First-principles data

crystal  space group  case  theory  average volume per atom [Å3/atom]  experimental value
C9H9NO2  P-1  (001) biaxial strain, ε = -2.4%  rVV10  9  unstrained C9H9NO2 (P-1): volume 9.20 Å³/atom (150 K, diffraction)
CdHgS2  R3m  (10-10) biaxial strain, ε = +0.75%  Stillinger-Weber (force field)  25  -